First-principles data

| Crystal | Symmetry | System | measured | Method | Calculated electronic band gap [eV] |
|---|---|---|---|---|---|
| Sb2SeTe2 | R3m | - | Sb2SeTe2 (alloy, R-3m): band gap = 0.42 eV (98 K, FTIR) | HSE06@PBE | 0.23 |
| Pd2LiBi | P4/mmm | (110) surface, slab thickness = 7.2 Å | - | GGA-PBEsol | 0.00 |
| MgNi2O4 | I4_1/a | - | - | r2SCAN0 | 2.61 |
| LiPbOI | C2/m | (010) surface, slab thickness = 4.1 Å | - | r2SCAN+rVV10 | 3.46 |
| 2H-copper(I) gallium oxide | - | - | CuGaO2 (delafossite): optical gap = 3.6 eV (direct absorption edge) | GGA-PBE | 0.79 |
| Nb5Sb4 | I4/m | (001) surface, slab thickness = 7.1 Å | bulk Nb5Sb4 (I4/m): band gap = 0 eV (a metal, no gap) | GGA-PBE | 0.00 |
| Rb2S (dirubidium sulfide) | - | (111) surface slab, around 9 angstroms thick, outermost rubidium swapped out for sodium | - | HSE06@PBE | 2.52 |
| InGaN2 | Pmc21 | (010) surface, 17.5 Å film | In0.5Ga0.5N (alloy, wurtzite, P63mc): band gap = 1.75 eV (film, 295 K, optical absorption) | HSE06@PBE | 1.45 |